Simulation summary

Compound	Symmetry	System	Method	Result	expt.
cubic F6Rb2Si	-	-	HSE06	calculated lowest direct bandgap 9.29 eV; D_calc 3.32 g/cc; energy above the convex hull of competing phases -84 meV/atom	density = 3.332 g/cm³ (293 K)
cubic Ca2NaTl	Fm-3m	-	r2SCAN	formation enthalpy -0.30 eV/atom	-
monoclinic Br2CaLaP	P21/m	ISPIN = 1	r2SCAN+rVV10	mean atomic volume 30.5 Å3/atom	-
trigonal Ir3Rh2Si3	P-3m1	ISPIN = 1	PBE	D_calc 12.54 g/cc; cohesive energy E_c 6.51 eV/atom; density of states at the Fermi energy 0.43 per eV per atom	-
monoclinic CaKO7	C2	-	r2SCAN	max. atomic moment 0.31 μB; volume magnetization μ_0M 0.00 T	-
AgMo6S8 Chevrel phase	-	-	r2SCAN	D_calc 5.68 g/cc; energy above the convex hull of competing phases 31 meV/atom; cohesive energy E_c 4.75 eV/atom; density of states at the Fermi energy 0.54 per eV per atom	-
rhombohedral MnNiO2	R-3m	-	PBE	calculated lowest direct bandgap 0.94 eV	-
FeSbO4	Cmmm	-	r2SCAN+U	max. atomic moment 4.03 μB; volume magnetization μ_0M 0.00 T; energy change from FM to the most stable non-FM ordering -30 meV per magnetic atom	-
monoclinic LiNiO4Ru	C2	-	r2SCAN+U	max. atomic moment 1.57 μB; volume magnetization μ_0M 0.00 T; energy change from FM to the most stable non-FM ordering -80.3 meV per magnetic atom	-
hexagonal BS3Tm	P63/m	-	r2SCAN	D_calc 4.20 g/cc; energy above the convex hull of competing phases 122 meV/atom	-
monoclinic F3V	C2/c	-	r2SCAN	volume magnetization μ_0M 0.00 T; energy change from FM to the most stable non-FM ordering -3.3 meV per magnetic atom	-
orthorhombic As2Li9Sb	Immm	-	HSE06	total magnetic moment per atom 0.00 Bohr magnetons per atom	-
tetragonal Cr3Ni	P4/mmm	-	r2SCAN	D_calc 7.05 g/cc; energy above the convex hull of competing phases 89 meV/atom; cohesive energy E_c 3.69 eV/atom; density of states at the Fermi energy 0.75 per eV per atom	-
orthorhombic ClMnS2Sb	Pnma	-	PBE	total magnetic moment per atom 0.00 Bohr magnetons per atom	-
tetragonal CsNi2Te2	I4/mmm	-	r2SCAN	formation enthalpy -0.47 eV/atom	-
monoclinic Cs5Ga3S10Sc2	C2/c	-	HSE06	mean atomic volume 33.8 Å3/atom	-
triclinic BO3Sm	-	-	PBE	D_calc 5.68 g/cc; energy above the convex hull of competing phases 12 meV/atom	-
rhombohedral B6Ga4O15	R3	-	G0W0 from r2SCAN, before the exciton	calculated fundamental gap from G0W0 without electron–hole interaction 7.88 eV	-
cubic Cr2MgO4	Fd-3m	-	r2SCAN	max. atomic moment 2.41 μB; volume magnetization μ_0M 0.00 T; energy change from FM to the most stable non-FM ordering -38.3 meV per magnetic atom	ordered moment = 2.2 μB (spinel, for Cr)
GdYbTh2Si8	P6/mmm	-	r2SCAN	mean atomic volume 19.5 Å3/atom	-
monoclinic F4FeV	P21/c	-	r2SCAN+U	D_calc 4.08 g/cc; energy above the convex hull of competing phases 1 meV/atom	-
thortveitite-type As2Mn2O7	-	double counting: following, kelvin: 600	PBEsol+DMFT at 600 K, paramagnetic	DMFT band gap in the paramagnetic phase 3.2 eV; largest long-lived local moment along one axis in paramagnetic DMFT 4.9 μB; largest single-axis instantaneous local moment from dynamical mean-field theory 4.88 μB	-
cubic HfOS	P213	-	r2SCAN	bulk modulus B 151 GPa	-
orthorhombic CsCu3O4	Cmmm	-	PBE	max. atomic moment 0.50 μB; volume magnetization μ_0M 0.00 T; energy change from FM to the most stable non-FM ordering -11 meV per magnetic atom	-